Simulation summary

In the lab, unstrained Mg3N2 (Ia-3) shows a band gap of 2.8 eV.
Q: What does LDA (VWN) give for Mg₃N₂ (trimagnesium dinitride) in R-3c (uniaxially strained by +1% along [0001])?
A: The computed band gap is 1.4 eV.

Task: estimate the r2SCAN+D3(BJ) result for SSe₂ in C2 (+1.2% biaxial strain parallel to (010)).
Answer: volume 26 Å³/atom

Q: What does r2SCAN+D3(BJ) give for ordered YHf₀.₅Ti₀.₅NO₂ in C2?
A: The mean electronic relative permittivity is 6.020 and the long-wavelength refractive index (mean over directions) is 2.454.

Q: What does LDA give for Ti2GaC in R3m?
A: The energy of formation is -0.8 eV/atom.

Q: What does PET-OMAD-S (machine-learned potential) give for Ag2MgGeS2Se2 in Fmm2 (remark: without LO-TO splitting)?
A: The top optical phonon is 342 cm-1.

Task: estimate the optB86b-vdW result for BaMgAg in P4/nmm.
Answer: density of states within about 0.2 eV of the Fermi level 0.819 states/eV per atom

Q: What does DD-RSH-CAM give for AsCaMg₂P in Cm?
A: The computed band gap is 2.3 eV.

Task: estimate the SevenNet-l3i5 (machine-learned potential) result for F₆GaV in R-3 (+2.25% biaxial strain parallel to (0001)).
Answer: energy relative to the unstrained cell 1.699 meV/atom and mean in-plane stress, positive in tension 0.925 GPa